Calculated properties

At the PBE+D3(BJ) level, a sheet of ZrSnS4 in P2/m (2 layers) shows a cleavage energy Ecl of 0.37 J/m2.
According to HSE06 hybrid DFT, Zr3Si3N8 in R3 has a theoretical electronic band gap of 3.69 eV.
According to GGA-PBEsol, an O_i^0 center in ordered Al0.75In0.25Sb in P-43m (calculated in a cell of 32 atoms) has a largest displacement of a host atom of 0.572 angstrom.
In experiments on AlN (wurtzite, P63mc), the electron affinity is 1.9 eV (298 K). According to GGA-PBEsol, w-AlN(10-10) (8.1 Å slab) has an E_vac − E_CBM of 3.16 eV.
At the GGA-PBEsol level, InGaPSb(11-20) in R3m (4.3 Å slab) shows an E_vac − E_CBM of 3.55 eV.
At the CHGNet 0.3.0 (machine-learned potential) level, CuBi(10-10) in P63/mmc (7.5 Å slab) shows a specific surface energy of 0.37 J/m2.
At the HSE06@PBE level, a (110)-oriented film of Si2N2O (thickness of about 14 Å, with substitution of the outermost N by Sb) shows a theoretical min. direct gap of 2.503 eV.
According to rVV10, a Vac_C^0 center (site 2 of 2) in graphite (C) in P63/mmc (calculated in a cell of 48 atoms) has an avg. 1NN radial relaxation around the defect (+ outward, − inward) of 0.029 angstrom and a largest displacement of a host atom of 0.034 angstrom.
At the MACE-MPA-0 (machine-learned potential) level, the (101) surface of Zr2Ga in I4/mcm (4.2 Å film) shows a specific surface energy of 1.61 J/m2.
According to r2SCAN meta-GGA, a neutral Ge vacancy (site 1 of 8) in SiGe in P21 (32-atom cell, Ge-rich) (remark: doubtful) has an energy of formation of 3.15 eV.
At the GGA-PBEsol level, Ti substituting for Bi (site 1 of 2) in Bi2FeAlO6 in R3 (1 in 8) shows an a of 5.439 angstrom, a unit-cell parameter c of 13.45 angstrom, an average distance from the impurity site to the 6 nearest atoms of 2.035 angstrom and a lattice volume change on a per-atom basis of -2.043 %.
At the SevenNet-l3i5+D3(BJ) (machine-learned potential) level, Si substituting for Ga (site 2 of 2) in InGa2Al3P6 in Cm (1 in 6) shows a ΔE_sub of 0.23 eV.
According to r2SCAN meta-GGA, WNi(110) in P4/mmm (9.3 Å slab) has a workfunction of 4.36 eV.
According to r2SCAN meta-GGA, Sc3Ga2AlN6 in Cm (remark: doubtful: it includes the strain energy of another functional's geometry) has an E_form of -1.40 eV per atom.
According to B3LYP, diamond-cubic Ge in Fd-3m has a theoretical electronic band gap of 0.47 eV.
At the PET-OMat-S (machine-learned potential) level, a Sr_Y center (site 1 of 2) in LaY2AlO6 in R3 (sublattice concentration 1/6) shows a ΔE_sub of 3.92 eV.
According to rSCAN, TeSe in C2 (remark: doubtful: it includes the strain energy of another functional's geometry) has a ΔE_mix vs. P3121 Te and P3121 Se of -21.34 meV per atom.
According to rev-vdW-DF2, a Pd_S^0 center (site 2 of 3) in Ta2PdS6 in C2/m (calculated in a cell of 27 atoms) has a mean density of states in a window of roughly ±0.4 eV centred on EF of 0.173 states/eV per atom.
According to GGA-PBEsol, beta-CsCrCl3(100) (6.2 Å slab) (remark: not the ground state) has a magnetization M of 0.80 μ_B/atom.
According to GGA-PBEsol, a Vac_Si^0 center (14-fold site) in ordered Hf0.5Ti0.5Si2 in F222 (calculated in a cell of 36 atoms) has an avg. 1NN radial relaxation around the defect (+ outward, − inward) of -0.028 angstrom and a largest displacement of a host atom of 0.276 angstrom.
As measured, LiCl (Fm-3m) has a volume of 17.00 Å³/atom (diffraction). According to MACE-MPA-0 (machine-learned potential), rock-salt LiCl in Fm-3m has a volume of 17.4 Å3/atom.
At the PET-OMat-S (machine-learned potential) level, InGa2P2As in Imm2 shows an E_form of -0.32 eV per atom.
At the GGA-PBE level, CGeSi6 in P3m1 shows an a of 3.697 angstrom, a unit-cell parameter c of 12.35 angstrom, a D_calc of 2.876 g/cc, a nearest-neighbor distance averaged over all atoms of 2.210 angstrom and a minimum interatomic distance of 1.938 angstrom.
At the PBE+D3(BJ) level, Nb substituting for Hf in 1T-HfSe2 in P-3m1 (1 in 9) (remark: doubtful) shows a net spin magnetization integrated over the cell of 0.378 μB and a highest spin magnetic moment among all atomic sites of 0.165 μB.